Computed values

HSEsol run on Mn2SiO4 olivine finished: polycrystalline shear modulus G = 54.3 GPa, isotropic modulus of elasticity E = 144 GPa, effective isotropic Poisson ratio = 0.323, stiffness matrix element C11 = 172 GPa, stiffness matrix element C12 = 96.9 GPa, stiffness matrix element C13 = 91.3 GPa [experimental value: shear modulus = 54.6 GPa (ultrasonic resonance), Poisson's ratio = 0.314 (olivine, single crystal, 298 K, Hill average of single-crystal constants, resonance)]
r²SCANh run on L21 Pd2ZrIn finished: V/N = 17.7 Å³/atom
r²SCAN0 run on calcite-type VBO3, structure optimized with r2SCAN+U finished: calculated VBM–CBM gap = 4.21 eV
HSEsol run on crocoite (PbCrO4) finished: V/N = 14.4 Å³/atom [experimental value: volume = 14.62 Å³/atom (diffraction)]
r2SCAN meta-GGA run on BaMn2Sb2 in I4/mmm, No. 139 finished: spin contribution to the Mn magnetic moment = 4.16 μ_B [experimental value: ordered moment = 3.83 μB (tetragonal ThCr2Si2-type, single crystal, for Mn, 6 K, single-crystal neutron diffraction)]
r²SCANh run on delafossite CuCrO2 finished: E_f = -1.83 eV/atom [experimental value: formation enthalpy = -670.8 kJ/mol (delafossite 3R, powder, 298 K, third-law analysis of literature emf data with measured heat capacity)]
DFT (PBE) run on Y3Sc2Al3O12 in Ia-3d finished: V/N = 12.0 Å³/atom [experimental value: volume = 11.55 Å³/atom (diffraction)]
rVV10 run on gadolinium orthoferrite (GdFeO3) finished: calculated E_g (direct) = 0.50 eV [experimental value: band gap = 2.21 eV (powder, UV-vis absorption)]
optB86b-vdW run on CsCl-type TiCo finished: bulk modulus B = 171 GPa [experimental value: bulk modulus = 154 GPa]
r2SCAN meta-GGA run on Co3O4 in Fd-3m, No. 227 finished: atomisation energy per atom = 5.01 eV/atom [experimental value: cohesive energy = 3162 kJ/mol (298.15 K, atomisation enthalpy at 298 K)]
revPBE run on Ba2V2Te2O11 in P2_1/m, No. 11 finished: lattice constant a = 7.829 Å, cell parameter along the b axis = 7.883 Å, c lattice constant = 9.955 Å, ∠(a, c) = 94.32 °
vdW-DF2 run on zinc-blende BP finished: E_f = -0.41 eV/atom [experimental value: formation enthalpy = -115 kJ/mol (give or take 0.024, from β-rhombohedral boron and white phosphorus, at 298 K, by fluorine combustion calorimetry)]